Computed values

| formula | space group | system | theory | volume [Å³ per atom] | measured |
|---|---|---|---|---|---|
| Li2O | Fm-3m | - | LDA | 7.9 | volume 8.23 Å³/atom (diffraction) |
| ZnIn2Se4 | I-4 | - | LDA | 25.4 | volume 26.60 Å³/atom (diffraction) |
| Ru₃Ag | P4/mmm | - | PBE | 14.8 | - |
| RuRh₃ | Pm3̄m | - | optB86b-vdW | 13.7 | - |
| D019 Ti3In | P63/mmc | - | PBEsol | 17.5 | - |
| B2 YZn | - | - | PBEsol | 21.8 | volume 22.56 Å³/atom (diffraction) |
| L12 ScAl3 | Pm-3m | - | PBEsol | 16.8 | - |
| Na3As-type Na₃Sb | - | - | PET-MAD-S 1.6 (machine-learned potential) | 29.0 | volume 29.48 Å³/atom (diffraction) |
| CaZn2P2 | P-3m1 | - | PET-OMAD-S (machine-learned potential) | 18.5 | volume 19.31 Å³/atom (diffraction) |
| zinc-blende GaSb | F4̄3m | biaxial ε_∥ = +2%, (110) plane | PET-MAD-S 1.6 (machine-learned potential) | 29.8 | - |
| AlBN₂ | R3m | biaxial ε_∥ = -0.8%, (0001) plane | PBEsol | 8.1 | - |
| BaAlGeH | P3m1 | [0001] axis strained uniaxially by -0.8% | PBE | 21.5 | unstrained BaAlGeH (P3m1): volume 21.32 Å³/atom (300 K, diffraction) |
| Zr | Fm3̄m | - | PBE | 23.2 | Zr (Im-3m): volume 23.72 Å³/atom (diffraction) |
| AlBPSb | P3m1 | external pressure of 6 GPa | PBEsol+D3(BJ) | 18.0 | - |
| 2H-CuYO₂ | - | - | WC | 15.2 | - |
| SnSiGe₂ | P4̄m2 | - | PET-OMAD-S (machine-learned potential) | 24.6 | - |